La5Sn3Cl in P63/mcm by r2SCAN -> a-axis lattice constant 9.667 Å, c-axis length 6.952 Å [measured: a = 9.603, c = 6.89 Å (diffraction)]
CaMgZn2Al2 in P-3m1, neutral magnesium vacancy, 36-site supercell by LDA -> average DOS within approximately ±0.4 eV of the Fermi level 0.408 states/eV per atom
double perovskite MgLa2GeO6, sodium on the lanthanum site, on 1 of 8 sublattice sites by WC (remark: doubtful: it includes the strain energy of another functional's geometry) -> substitution energy 8.50 eV
KLiS in P63/mmc, Bi substituting for S, 1 in 8 by r²SCAN+D4 -> calculated widest gap in the density of states around EF 1.534 eV, calculated HOMO-LUMO gap 0.000 eV
UReB4(010) slab in Cmmm, thickness t = 4.6 Å by r²SCAN+SOC (remark: doubtful: it includes the strain energy of another functional's geometry) -> γ_surf 2.87 J/m2
SrCuO4 in P-1 by HSE06 -> V/N 13.2 A^3/atom
Hf3Zr3FeSe2 in P31m by r2SCAN -> average DOS within approximately ±0.4 eV of the Fermi level 0.628 states/eV per atom
Co4Ni(110) slab in I4/m, thickness t = 3.9 Å by r2SCAN -> electron work function 4.27 eV
Ba2YB2O6Cl in P21/m, strontium on the yttrium site, on 1 of 4 sublattice sites by PBEsol (remark: doubtful: the moment doesn't fit the electron count, so bands are partly filled on this k-mesh) -> net spin magnetization integrated over the cell 0.744 μ_B, maximum spin magnetic moment on a single atom 0.055 μ_B
LaPSe in Pnma by r2SCAN -> theoretical density 5.490 g/cc, average nearest-neighbor distance 2.736 Å, a-axis lattice constant 5.889 Å, unit-cell edge length b 5.766 Å, c-axis length 17.73 Å, average distance between Se and its 5 nearest neighbours 3.053 Å
Sc5As4Se in Immm by r²SCAN+D3(BJ) -> average DOS within approximately ±0.4 eV of the Fermi level 0.217 states/eV per atom
Cs2CuMnI2Cl4 in Fmmm by r2SCAN -> reciprocal of the direction-averaged inverse hole effective mass 0.369 m_e, maximum spin magnetic moment on a single atom 4.277 μ_B
Zr4NbC2N3 in R3m, tin on the zirconium site (site 2 of 4), doped with 6.25% tin by HISS (remark: doubtful: the cells may differ in a second way, such as a distortion that only some of them made, so their differences needn't come from the stated change) -> average DOS within approximately ±0.4 eV of the Fermi level 0.159 states/eV per atom
V5Pd in C2/m by r2SCAN -> average DOS within approximately ±0.2 eV of the Fermi level 0.850 states/eV per atom
TaMnPt6 in P4/mmm by SevenNet-0 (machine-learned potential) -> V/N 15.7 A^3/atom
AlSiP3(001) slab in Pnma, thickness t = 12.1 Å by HSE03 -> calculated minimum vertical band gap 1.076 eV